Benchmark for C2H5ClN4 (P21/c)

Volume: calculated: r2SCAN+rVV10 10.6 Å³/atom | expt.: 11.48 Å³/atom (293 K, diffraction); 11.15 Å³/atom (293 K, diffraction)